[GGA-PBE] hexagonal SrCo3Ru3As4 (strontium cobalt ruthenium arsenide) (P-6m2): density = 8.83 g/cc, energy above the convex hull of competing phases = 64 meV per atom, cohesive energy of the solid = 4.78 eV per atom, DOS(EF) = 0.67 per eV per atom
[r²SCAN] tetragonal Tl2SnSe5 (thallium tin selenide) (I4/mcm): magnetization M = 0.0 μB/atom
[r²SCAN] rock-salt yttrium(III) nitride (Fm-3m): density = 5.82 g/cc, energy above the convex hull of competing phases = -1954 meV per atom; vs lab value: density = 5.9 g/cm³
[r2SCAN+rVV10] triclinic NbI5 (niobium(V) iodide) (P-1): volume per atom = 38 A^3/atom; vs lab value: volume = 37.95 Å³/atom (diffraction)